Task: estimate the PBE+D3(BJ) result for InGaSeTe (space group P-6m2) (uniaxial strain ∥ [11-20]: +1.2%).
Answer: volume 30 Å³/atom

Q: What does PBE give for HgAl2S4 (space group P-42m)?
A: The volume is 23 Å³/atom.
In the lab, HgAl2S4 (I-4) shows a volume of 22.07 Å³/atom (diffraction).

Task: estimate the HSE06@PBE result for an atomically thin sheet of SiPS3.
Answer: calculated smallest direct gap 2.428 eV

Task: estimate the PBE+D3(BJ) result for InS (space group P-6m2) (ε_biax = +1.5% in the (0001) plane) (remark: without LO-TO splitting).
Answer: highest zone-center phonon 282 cm-1
Experimentally, unstrained InS (Pnnm) has a highest zone-centre phonon of 317.6 cm⁻¹ (single crystal, 300 K, Raman scattering).

Q: What does PBEsol give for Hf3ZrO8 (space group I-42m)?
A: The volume is 11 Å³/atom.

Task: estimate the PET-OMat-S (machine-learned potential) result for an atomically thin sheet of HfPtSe4.
Answer: lowest optical phonon at the zone centre (negative if imaginary) -59.68 cm⁻¹

Q: What does PBEsol give for NaH2PO3Te (space group Cm)?
A: The volume is 15 Å³/atom.

Q: What does PET-OMat-S (machine-learned potential) give for Fe2Ru3Ni3 (space group Pmmm) (+2.4% uniaxial strain along [010])?
A: The volume is 12 Å³/atom.